Compound & Symmetry & Case & Theory & Result & expt. \\
\hline
LuCo3Ge2 & P6/mmm & - & r2SCAN meta-GGA & computed band gap 0.00 eV & - \\
Ba$_2$Be$_2$SnO$_6$ & R-3m, #166 & - & HSE06 hybrid DFT & magnetic moment 0.00 μB/atom & - \\
CsCoFeO$_4$ & P31c, #159 & - & r2SCAN meta-GGA & magnetic moment 0.00 μB/atom & - \\
NaTiF$_5$ & P-1, #2 & - & r2SCAN+rVV10 & density 2.85 g/cm³; cohesive energy 5.04 eV/atom & - \\
A15 Ti$_3$Sb & - & - & GGA-PBEsol & density 6.45 g/cm³; states at Fermi level 1.75 per eV per atom & - \\
CrF$_3$ (chromium(III) fluoride) & Fddd, #70 & - & r2SCAN+U & largest atomic moment 2.40 μB; magnetisation 0.00 T; lead of parallel spins over the best other order -22 meV per magnetic atom & CrF3 (rhombohedral VF3 type, R-3c): ordered moment 3 μB (for Cr, neutron diffraction) \\
CoB (cobalt monoboride) & I4$_1$/amd, #141 & - & r2SCAN meta-GGA & density 7.55 g/cm³; cohesive energy 5.71 eV/atom; states at Fermi level 0.379 per eV per atom & CoB (Pnma): density 7.25 g/cm³ (291 K) \\
Na$_2$PdS$_2$ & Cmc2$_1$, #36 & - & optB86b-vdW & magnetic moment 0.00 μB/atom & - \\
PbBiTh$_4$N$_4$ & Cmmm, #65 & - & r2SCAN+rVV10 & magnetic moment 0.00 μB/atom & - \\
CsPb & C2/c & - & r2SCAN meta-GGA & volume 51.3 Å³/atom & - \\
Ta3Ge & I-4 & - & r2SCAN meta-GGA & bulk modulus 211 GPa & - \\
K2SnBi & Pbcm & - & r2SCAN meta-GGA & formation energy -0.45 eV/atom & - \\
SrIn$_2$Te$_2$Br$_2$ & P3m1, #156 & - & r2SCAN+rVV10 & magnetic moment 0.00 μB/atom & - \\
Be$_3$B$_{11}$C$_2$ & Cm, #8 & - & r2SCAN meta-GGA & states at Fermi level 0.149 per eV per atom & - \\
NiMn2SbO6 & P1 & - & PBE+U & density 5.59 g/cm³ & - \\
RbMnIO$_6$ & P312, #149 & - & r2SCAN meta-GGA & formation energy -1.24 eV/atom & - \\
BaThCl$_6$ & P4$_2$/m, #84 & - & HSE06 hybrid DFT & computed least direct gap 6.07 eV & - \\
(NH$_4$)$_2$CoCl$_6$ & I4/m, #87 & - & r2SCAN+rVV10 & largest atomic moment 0.98 μB; magnetisation 0.00 T; lead of parallel spins over the best other order -2 meV per magnetic atom & - \\
Li$_4$CoTeO$_6$ & C2, #5 & - & G0W0@HSE06 & least direct gap within one spin by G0W0 from HSE06 4.83 eV; splitting of the conduction edge between the spins by G0W0 from HSE06 0.06 eV; band gap by G0W0 from HSE06 4.74 eV; splitting of the valence edge between the spins by G0W0 from HSE06 0.64 eV & - \\
Ti$_2$VAs$_2$ & I4/mmm, #139 & - & r2SCAN meta-GGA & magnetic moment 0.00 μB/atom & - \\
PtAu$_7$In$_2$ & Amm2, #38 & spin-unpolarized & r2SCAN meta-GGA & volume 17.9 Å³/atom & - \\
LiB$_2$O$_2$N & I-4m2, #119 & - & r2SCAN meta-GGA & magnetic moment 0.00 μB/atom & - \\
MgTi$_2$CrPd$_2$ & P4/mmm, #123 & - & r2SCAN meta-GGA & volume 15.3 Å³/atom & - \\
TiAl$_2$ & P6/mmm, #191 & - & r2SCAN meta-GGA & computed band gap 0.00 eV & - \\
TiFe$_2$C & P4/nmm, #129 & - & r2SCAN+rVV10 & magnetic moment 1.27 μB/atom & - \\
Cs$_2$HgCl$_4$ (cesium tetrachloromercurate) & C222$_1$, #20 & - & r2SCAN+rVV10 & magnetic moment 0.00 μB/atom & - \\
W$_2$HI$_2$Br$_3$ & Ama2, #40 & - & r2SCAN+U+rVV10 & largest atomic moment 1.05 μB; magnetisation 0.00 T; lead of parallel spins over the best other order -465 meV per magnetic atom & - \\
Li$_2$TcI$_6$ & P-31m, #162 & - & r2SCAN+rVV10 & largest atomic moment 2.33 μB; magnetisation 0.00 T; lead of parallel spins over the best other order -16 meV per magnetic atom & - \\
(AsCl$_3$)(AsOCl$_3$) & P-1, #2 & - & PBE+D3 & density 2.59 g/cm³ & - \\
NaSc2Ti2O4 & P-3m1 & - & r2SCAN meta-GGA & volume 11.8 Å³/atom & - \\
KGaCl$_4$ (potassium tetrachlorogallate) & I-4, #82 & - & r2SCAN+rVV10 & volume 27.2 Å³/atom & KGaCl4 (P21/c): volume 29.23 Å³/atom (297 K, diffraction) \\
ZrCl$_3$ (zirconium trichloride) & Pmmn, #59 & - & PBE0 & magnetic moment 0.00 μB/atom & - \\